Calculated properties

Crystal & Space group & Functional & Remark & Result & lab value \\
\hline
Ag$_2$CaSrCl$_6$ & R3 & DFT (r2SCAN) & doubtful & reciprocal of the direction-averaged inverse hole effective mass 1.613 m₀ & - \\
Al$_6$Si$_5$ & R$\bar{3}$c & DFT (r2SCAN) & - & reciprocal of the direction-averaged inverse hole effective mass 0.355 m₀ & - \\
ordered SnS$_{0.5}$Se$_{1.5}$ & Pmn2$_1$ & rev-vdW-DF2 & doubtful: the gap is so narrow that the bands may be inverted & reciprocal of the direction-averaged inverse hole effective mass 0.841 m₀ & - \\
LiAl$_2$TaO$_6$ & Pnnm & DFT (PBEsol) & - & reciprocal of the direction-averaged inverse hole effective mass 1.674 m₀; isotropic shear modulus μ (Hill approximation) 106.6 GPa; modulus of elasticity (Hill average) 268.1 GPa; Poisson's ratio (Hill) 0.257; aggregate compressional wave velocity V$_P$ 7.553 km/s & - \\
NaLiMg2I6 & Cm & r2SCAN+D3(BJ) & doubtful & reciprocal of the direction-averaged inverse hole effective mass 2.251 m₀ & - \\
BiGaSO$_6$ & P312 & HLE17 & - & reciprocal of the direction-averaged inverse hole effective mass 0.726 m₀ & - \\
HgSSb4Sc4 & No. 160 & WC & - & reciprocal of the direction-averaged inverse hole effective mass 1.157 m₀ & - \\
CaCd$_2$ZnSe$_4$ & R3m & WC & - & reciprocal of the direction-averaged inverse hole effective mass 0.470 m₀ & - \\
B2NP & I-42d & AM05 & - & reciprocal of the direction-averaged inverse hole effective mass 0.976 m₀ & - \\
Ag$_4$C$_2$SO$_5$ & Pm & DFT (PBEsol) & - & reciprocal of the direction-averaged inverse hole effective mass 0.881 m₀; isotropic shear modulus μ (Hill approximation) 9.97 GPa; modulus of elasticity (Hill average) 28.05 GPa; maximum zone-centre vibrational frequency of the computational cell 1582 1/cm; Poisson's ratio (Hill) 0.406; aggregate compressional wave velocity V$_P$ 3.320 km/s & - \\
Cs$_2$Rb$_2$BeP$_2$ & R$\bar{3}$m & hybrid DFT (HSE06) & - & reciprocal of the direction-averaged inverse hole effective mass 1.437 m₀; isotropic shear modulus μ (Hill approximation) 6.03 GPa; modulus of elasticity (Hill average) 16.00 GPa; single-crystal elastic constant C11 25.98 GPa; single-crystal elastic constant C12 11.21 GPa; single-crystal elastic constant C13 7.67 GPa & - \\
LiLa$_2$RuO$_6$ & C2/m & DFT (r2SCAN) & not the ground state & reciprocal of the direction-averaged inverse hole effective mass 2.129 m₀; highest spin moment of any atom 1.750 Bohr magnetons & LiLa2RuO6 (P21/c): ordered moment = 2.2 μB (powder, for Ru, neutron diffraction) \\
NaAuBaSe$_2$ & P2/c & DFT (PBEsol) & - & reciprocal of the direction-averaged inverse hole effective mass 0.672 m₀; isotropic shear modulus μ (Hill approximation) 12.20 GPa; modulus of elasticity (Hill average) 32.37 GPa; Poisson's ratio (Hill) 0.327; aggregate compressional wave velocity V$_P$ 2.835 km/s & - \\
Cs2Sr2PBi & P4mm & LDA (VWN) & - & reciprocal of the direction-averaged inverse hole effective mass 0.744 m₀ & - \\
CaZn$_2$O$_3$ & Immm & DFT (r2SCAN) & - & reciprocal of the direction-averaged inverse hole effective mass 1.144 m₀ & - \\
Cu$_2$InAlTe$_4$ & I$\bar{4}$ & DFT (PBEsol) & - & reciprocal of the direction-averaged inverse hole effective mass 0.146 m₀; isotropic shear modulus μ (Hill approximation) 22.99 GPa; modulus of elasticity (Hill average) 60.43 GPa; single-crystal elastic constant C11 74.21 GPa; single-crystal elastic constant C12 44.63 GPa; single-crystal elastic constant C13 44.45 GPa & - \\
In$_3$Al$_2$As$_3$P$_2$ & R3m & rev-vdW-DF2 & - & reciprocal of the direction-averaged inverse hole effective mass 0.113 m₀ & - \\
Li$_2$AgBiS$_4$ & I$\bar{4}$2m & optB88-vdW & - & reciprocal of the direction-averaged inverse hole effective mass 0.401 m₀ & - \\
Na$_2$TlBiI$_6$ & R3 & r2SCAN+D4 & - & reciprocal of the direction-averaged inverse hole effective mass 0.638 m₀ & - \\
CaPdTe & F$\bar{4}$3m & r2SCAN-L & - & reciprocal of the direction-averaged inverse hole effective mass 0.129 m₀ & - \\
Li$_2$NaTa$_3$O$_9$ & P$\bar{3}$m1 & optB86b-vdW & - & reciprocal of the direction-averaged inverse hole effective mass 1.714 m₀ & - \\
CsRbPb$_2$Br$_6$ & Pmn2$_1$ & optB86b-vdW & - & reciprocal of the direction-averaged inverse hole effective mass 1.532 m₀ & - \\
SrV$_2$O$_6$ & C2/m & DFT (LDA) & doubtful & reciprocal of the direction-averaged inverse hole effective mass 6.606 m₀ & - \\
In4AlSb3P2 & Cm & HSE03 & - & reciprocal of the direction-averaged inverse hole effective mass 0.108 m₀; energy relative to the composition-weighted average of In$_4$AlSb$_5$ and In$_4$AlP$_5$ in their Imm2 forms 36.23 meV/atom & - \\